{"formula": "hexagonal cuprous hydride", "sg": "P6₃mc", "case": "-1.2% biaxial strain parallel to (0001)", "xc": "SevenNet-l3i5+D3(BJ) (machine-learned potential)", "volume [Å³/atom]": 7.6, "experimental value": "unstrained CuH (P63mc): volume 8.36 Å³/atom (diffraction)"}
{"formula": "hexagonal NaLuTe₂", "sg": "P6₃/mmc", "xc": "MACE-MPA-0 (machine-learned potential)", "volume [Å³/atom]": 31.8}
{"formula": "monoclinic MgZnHg₄S₂Se₄", "sg": "Cm", "xc": "r2SCAN", "volume [Å³/atom]": 26.5}
{"formula": "Ta7Mo", "sg": "P4/mmm", "xc": "optPBE-vdW", "volume [Å³/atom]": 18.0}